Formation energy: theory against experiment

stolzite (PbWO4)
- calculated, HSE06: -1.887 eV/atom
- calculated, HSE06+D3: -1.869 eV/atom
- calculated, r2SCAN: -2.085 eV/atom
- calculated, PBE: -1.942 eV/atom
- calculated, MS2: -1.885 eV/atom
- expt.: -268.1 kcal/mol, or -1.938 eV/atom (formation enthalpy, stolzite)
- expt.: -1121 kJ/mol, or -1.937 eV/atom (formation enthalpy, 298 K, Kubaschewski's thermochemical tables)
- expt.: -1121 kJ/mol, or -1.936 eV/atom (formation enthalpy, tetragonal)

phenanthrene (C14H10)
- calculated, r²SCAN+rVV10: 0.004 eV/atom
- expt.: 110.1 kJ/mol, or 0.04755 eV/atom (formation enthalpy, 298.15 K, combustion calorimetry)
- expt.: 110.4 kJ/mol, or 0.04768 eV/atom (formation enthalpy, micro-combustion calorimetry)

U2SiO8·2H2O (Fddd)
- calculated, r2SCAN: -2.422 eV/atom
- calculated, r²SCAN+rVV10: -2.434 eV/atom
- expt.: -4045 kJ/mol for U2SiH4O10, or -2.466 eV per atom (formation enthalpy, at 298 K, by oxide melt solution calorimetry)

gamma-AgI
- calculated, PBE0: -0.434 eV/atom
- calculated, PBE: -0.274 eV/atom
- calculated, PBEsol: -0.193 eV/atom
- calculated, HSE06: -0.424 eV/atom
- calculated, LDA: -0.15 eV/atom
- expt.: -14.91 kcal/mol, or -0.3233 eV/atom (formation enthalpy, zinc blende (γ))

pyrite-type RuS2 (Pa-3)
- calculated, LDA: -0.857 eV/atom
- calculated, PBE: -0.565 eV/atom
- calculated, PBE0: -0.826 eV/atom
- calculated, PBEsol: -0.707 eV/atom
- calculated, r2SCAN: -0.703 eV/atom
- expt.: -48.1 kcal/mol, or -0.695 eV/atom (formation enthalpy, 298 K)
- expt.: -47 kcal/mol, or -0.679 eV/atom (formation enthalpy, 298 K)

lithium azide (LiN3) (C2/m)
- calculated, r2SCAN: -0.17 eV/atom
- calculated, PBE: -0.104 eV/atom
- calculated, r²SCAN+rVV10: -0.214 eV/atom
- calculated, PBEsol: -0.202 eV/atom
- calculated, HSE06: -0.043 eV/atom
- expt.: 2.6 kcal/mol, or 0.0282 eV/atom (formation enthalpy, 298 K)
- expt.: 10.79 kJ/mol, or 0.02797 eV/atom (formation enthalpy, thermochemical measurement)

cinnabar (HgS) (P3221)
- calculated, r2SCAN: -0.24 eV/atom
- calculated, PET-OMAD-S+D3(BJ) (machine-learned potential): -0.265 eV/atom
- calculated, LDA: -0.275 eV/atom
- calculated, vdW-DF-cx: -0.408 eV/atom
- calculated, r²SCAN+rVV10: -0.242 eV/atom
- expt.: -13.9 kcal/mol, or -0.3014 eV/atom (formation enthalpy, red, 298 K)
- expt.: -58.2 kJ/mol, or -0.302 eV/atom (formation enthalpy, α (cinnabar), 298 K)

Cs2TiCl6 (Fm-3m)
- calculated, r²SCAN+U+rVV10: -2.119 eV/atom
- calculated, r2SCAN: -2.158 eV/atom
- calculated, PBEsol: -1.939 eV/atom
- calculated, PBE: -1.902 eV/atom
- calculated, LDA: -2.098 eV/atom
- expt.: -1797 kJ/mol, or -2.069 eV/atom (formation enthalpy)

Ti3P-type Ta3Si
- calculated, MACE-MPA-0 (machine-learned potential): -0.452 eV/atom
- calculated, r2SCAN: -0.482 eV/atom
- calculated, PBEsol: -0.469 eV/atom
- calculated, r²SCAN+rVV10: -0.488 eV/atom
- expt.: -36.9 kcal/mol, or -0.4 eV/atom (formation enthalpy, 298 K)
- expt.: -37 kcal/mol, or -0.401 eV/atom (formation enthalpy, 298 K)

trigonal LiNbO3
- calculated, PBE: -2.595 eV/atom
- calculated, LDA: -2.917 eV/atom
- calculated, PBE0: -2.679 eV/atom
- calculated, HSE06: -2.658 eV/atom
- calculated, rVV10: -2.778 eV/atom
- expt.: -1338 kJ/mol, or -2.774 eV/atom (formation enthalpy)
- expt.: -1342 kJ/mol, or -2.782 eV/atom (formation enthalpy, rhombohedral, powder, 298 K, oxide melt solution calorimetry with thermochemical cycle)
- expt.: -1365.2 kJ/mol, or -2.8299 eV/atom (formation enthalpy, hexagonal, 298 K)

Th5Sn3 (P63/mcm)
- calculated, r2SCAN: -0.557 eV/atom
- calculated, PBE: -0.484 eV/atom
- calculated, PET-OMat-S (machine-learned potential): -0.482 eV/atom
- calculated, r²SCAN+rVV10: -0.569 eV/atom
- calculated, PBEsol: -0.511 eV/atom
- expt.: -510.4 kJ/mol, or -0.6612 eV/atom (formation enthalpy, 298 K, direct synthesis calorimetry)
- expt.: -510 kJ/mol, or -0.661 eV per atom (formation enthalpy, give or take 0.021, by direct synthesis calorimetry)

chalcopyrite ZnSiAs2
- calculated, r2SCAN: -0.279 eV/atom
- calculated, PBE0: -0.277 eV/atom
- calculated, HSE06+D3: -0.239 eV/atom
- calculated, PBE: -0.2 eV/atom
- calculated, PBEsol: -0.168 eV/atom
- expt.: -92.9 kJ/mol, or -0.241 eV/atom (formation enthalpy)

fcc NpH2
- calculated, r2SCAN: -0.558 eV/atom
- expt.: -117.1 kJ/mol, or -0.4047 eV/atom (formation enthalpy)

OI-TiO2
- calculated, r2SCAN: -3.239 eV/atom
- expt.: -941.8 kJ/mol, or -3.254 eV/atom (formation enthalpy, brookite, 298 K)

Cs2WBr6 (Fm-3m)
- calculated, PBEsol: -1.22 eV/atom
- calculated, PBE: -1.213 eV/atom
- calculated, r²SCAN+U+rVV10: -1.351 eV/atom
- calculated, r2SCAN: -1.352 eV/atom
- calculated, PET-OMat-S (machine-learned potential): -1.261 eV/atom
- expt.: -1132 kJ/mol, or -1.304 eV/atom (formation enthalpy, single crystal, 298 K)

PbCl2-type BaBr2
- calculated, HSE06: -2.45 eV/atom
- calculated, PBE0: -2.473 eV/atom
- calculated, r2SCAN: -2.547 eV/atom
- calculated, PBE: -2.245 eV/atom
- calculated, PBEsol: -2.396 eV/atom
- expt.: -757.3 kJ/mol, or -2.616 eV/atom (formation enthalpy, 298 K)
- expt.: -180.38 kcal/mol, or -2.6073 eV/atom (formation enthalpy, 298 K)
- expt.: -180.4 kcal/mol, or -2.608 eV/atom (formation enthalpy, 298 K)